## Pb₄SSeTe₂ (space group C2)
HLE16 results
electron effective mass m*: 0.36 m_e

## CaZnCdSeO₆ (space group R3)
LDA results
electron effective mass m*: 0.31 m_e

## CS₁₄ (space group R3̄m), P = 1.5 GPa
r²SCAN+D4 results
m_h* (harmonic average over directions): 2.483 m_e

## C₉H₅N (space group P1̄)
rVV10 results
atomic volume: 10.8 Å^3/atom
expt.: volume 11.28 Å³/atom (120 K, diffraction)

## Nb₂W₃TiC₆ (space group P4mm)
PBEsol results
atomic volume: 10.4 Å^3/atom

## Nb₅Ir₇ (space group Pmm2), ε_biax = +3.6% in the (001) plane
LDA results
DOS within ~0.4 eV of E_F: 0.807 states/eV per atom

## Fe₂PtPdNi₂ (space group P4/mmm)
rev-vdW-DF2 results
calculated bandgap: 0.00 eV

## Ir₂Ga₅ (space group C2/c)
PET-OMat-S (machine-learned potential) results
remark: without LO-TO splitting
highest optical phonon frequency at Γ: 274 cm-1